Computed values

| compound | symmetry | system | theory | remark | result | observed |
|---|---|---|---|---|---|---|
| Rb3FrI4 | Cmmm, orthorhombic | - | r²SCAN | - | calculated E_g^dir 4.293 eV | - |
| AlGa2N3 | P3m1, trigonal | -1.5% uniaxial deformation along [0001] | r²SCAN | - | calculated E_g^dir 2.890 eV | AlGa2N3 (alloy, P63mc): band gap 4.09 eV (film, photoluminescence peak) |
| AlKSi | P63/mmc, hexagonal | - | revPBE0 | - | calculated E_g^dir 1.993 eV | - |
| moganite (silicon(IV) oxide) | - | (100) biaxial strain, ε = +3% | HSE12s | doubtful | calculated E_g^dir 8.223 eV; total energy per atom referenced to zero strain 4.448 meV per atom; average in-plane normal stress (+ tensile, − compressive) 2.022 GPa | unstrained SiO2 (P42/mnm): optical gap 8.75 eV (single crystal, 290 K, optical absorption threshold) |
| SrSeF6 | C2/m, monoclinic | - | r²SCAN | - | calculated E_g^dir 4.933 eV | - |
| Rb4H4TeS3 | Cm, monoclinic | - | GGA-PBEsol | - | calculated E_g^dir 1.338 eV | - |
| GaPtNb | F-43m, cubic | - | GGA-PBEsol | - | calculated E_g^dir 0.484 eV | - |
| BaLiBO3 | C2/m, monoclinic | - | DFT-LDA | - | calculated E_g^dir 3.912 eV | - |
| ordered Ba0.5Sr0.25Ca0.25O | P2/m, monoclinic | +5.4% [100]/[010] shear strain | DD-r²SCANH | - | calculated E_g^dir 4.811 eV | - |
| InCd2AgSe2S2 | Fmm2, orthorhombic | in the unit cell of NaCd2InSe2S2 | HSE | - | calculated E_g^dir 1.354 eV | - |
| Ba3CaSe4 | Cmmm | on the lattice of Ba3CaTe4 | HSE | - | calculated E_g^dir 3.001 eV | - |
| half-Heusler SnIrNb | - | - | GW (G₀W₀@PBEsol) | - | calculated E_g^dir 1.664 eV | - |
| ordered In0.5Al0.25Ga0.25P0.25As0.75 | Cm, monoclinic | - | DFT-LDA | - | calculated E_g^dir 0.533 eV | - |
| Ti2Mg2SrO7 | Imm2, orthorhombic | -2% uniaxial deformation along [100] | HSE | - | calculated E_g^dir 4.713 eV | - |
| lithium aluminium oxide | Pna21, orthorhombic | - | DD-r²SCANH | - | calculated E_g^dir 9.437 eV | - |
| Cd5SSe4 | R3m | - | LAK | - | calculated E_g^dir 1.368 eV | - |